First-principles data

PBEsol run on rock salt vanadium nitride (Fm-3m, cubic) finished: bulk modulus B_0 = 345 GPa; vs measured: VN (Fm-3m): bulk modulus 267.7 GPa (film, from elastic constants measured by line-focus acoustic microscopy)
PBEsol run on Ti4AlCN2 (P63/mmc) finished: bulk modulus B_0 = 203 GPa
MACE-MPA-0 (machine-learned potential) run on Mg5Au6Ga (Immm) finished: bulk modulus B_0 = 78 GPa
SevenNet-0 (machine-learned potential) run on Ti5MnPt6 (Immm) finished: bulk modulus B_0 = 212 GPa